DFT results

[evGW@r2SCAN] Sc2Ge2O5 in P-3m1, no. 164: calculated band gap E_g = 1.7 eV
[SevenNet-0 (machine-learned potential)] Ba2CaRuSe6 in I4/m, no. 87, (001) plane strained biaxially by +2.4%: strain energy = 9.332 meV per atom, mean in-plane stress σ_∥ (positive = tensile) = 2.101 GPa
[r2SCANh] Sb4Ta2O11 in P-1, no. 2, (001) plane strained biaxially by -1.5%: calculated band gap E_g = 3.6 eV
[HSE12s] Al5NPAs3 in R3m, no. 160, at a pressure of 3 GPa: calculated minimum vertical band gap = 0.649 eV
[r²SCAN] W2Fe6SiGe3 in I4mm, no. 107, (001) plane strained biaxially by -1.2%: lattice parameter a = 3.881 Å, c lattice constant = 18.45 Å, ρ = 11.34 g/cm^3, mean nearest-neighbour (NN) spacing = 2.420 Å, minimum first-shell distance around Ge = 2.360 Å, longest Ge–neighbour distance in the first coordination sphere = 2.450 Å
[GGA-PBEsol] Cu2Al3 in P-3m1, no. 164, +1.6% uniaxial deformation along [1-100]: electronic density of states near the Fermi level (within about 0.2 eV) = 0.271 states/eV per atom, strain energy = 1.055 meV per atom, uniaxial stress (tension positive) = 1.698 GPa
[r2SCAN+rVV10] C15 HfW2: cell volume per atom = 18 Å³ per atom [measured: volume 18.23 Å³/atom (diffraction)]
[HSE] V2Pb in I4/mmm, no. 139 (remark: doubtful: it includes the strain energy of another functional's geometry): heat of formation = 0.2 eV atom⁻¹